First-principles data

Ni₂In in Cmcm, orthorhombic
functional: mBEEF
volume: 13.4 Å³ per atom
experimental value: Ni2In (P63/mmc): volume 12.97 Å³/atom (diffraction)

KCuPS₄ in I4̄, tetragonal
functional: PET-OMat-S (machine-learned potential)
volume: 25.9 Å³ per atom

Ag2Zn3Al3 in R32
functional: HSEsol
volume: 15.7 Å³ per atom

CaYAg₂Ga₄ in Amm2, orthorhombic, -4.5% [100] uniaxial strain
functional: GGA-PBEsol
volume: 18.6 Å³ per atom